| Compound | Space group | Case | Method | Remark | Result | measured |
|---|---|---|---|---|---|---|
| GaInTe3 | P6_1 | - | PBEsol | - | average electron effective mass 0.53 m_e | - |
| CaCu4Sb12 | Im-3 | - | PBEsol | - | E_f -0.06 eV per atom | - |
| VGe2 | I4/mmm | - | r2SCAN+D3(BJ) | - | V/N 14.2 A^3/atom | - |
| rock-salt SnTe | Fm-3m | uniaxially strained by +1% along [111] | mBJ | - | median photon energy of the optical transitions 1.576 eV | - |
| HfZr4N5 | I4/mmm | - | PET-MAD-S 1.6 (machine-learned potential) | without LO-TO splitting | highest Γ-point phonon frequency 483 cm⁻¹ | - |
| In4SiTi5 | P4/mmm | - | PBEsol | - | average DOS within approximately ±0.2 eV of the Fermi level 0.777 states/eV per atom | - |
| NiWSe4 | P2/c | +1.5% uniaxial strain along [100], other dimensions held | PBEsol | - | average DOS within approximately ±0.4 eV of the Fermi level 0.633 states/eV per atom; energy difference ΔE with respect to the unstrained lattice 2.024 meV/atom; σ_uniaxial (tensile > 0) 2.271 GPa | - |
| Co8Fe4GaSi3 | Pm-3m | - | PBEsol | - | magnetic moment per atom 1.31 μB per atom | - |
| CuSr | P6_3/mmc | - | PET-OMAD-S (machine-learned potential) | - | C44 7.70 GPa; Poisson's ratio (Voigt–Reuss–Hill average) 0.279; polycrystalline longitudinal elastic wave velocity v_l 3.124 km/s; aggregate shear-wave velocity V_S 1.730 km/s; Debye temperature Θ_D from the average sound velocity 184.9 K | - |
| AlO6Pb2Ta | P4/mmm | - | HSE06 | - | calculated band gap 2.50 eV | - |
| C18H18Br2N2O2 | P-1 | at 1 GPa | r2SCAN+D3(BJ) | - | V/N 9.4 A^3/atom | C18H18Br2N2O2 (P-1) at ambient pressure: volume = 10.70 Å³/atom (296 K, diffraction) |
| quaternary Heusler MnFeCoGa | F-43m | -0.75% biaxial strain in the (001) plane | OFR2 | - | calculated band gap 0.00 eV | - |
| Co2Ag3Ru3 | Amm2 | - | r²SCAN | doubtful: it includes the strain energy of another functional's geometry | E_f 0.48 eV per atom | - |
| gamma′-Co3Ta | - | under +0.75% shear between [001] and [110] | PBEsol+DMFT | - | largest screened d-shell local moment in the paramagnetic phase 0.215 μ_B; largest instantaneous d-shell moment m_inst 1.439 μ_B; QP mass enhancement 1.484 | - |
| Ga5H9 | I4mm | - | rev-vdW-DF2 | - | median photon energy of the optical transitions 4.933 eV | - |
| As3PPu4 | Pm-3m | +1% (001) biaxial strain | r²SCAN | - | mean in-plane stress σ_∥ (positive = tensile) 1.942 GPa | - |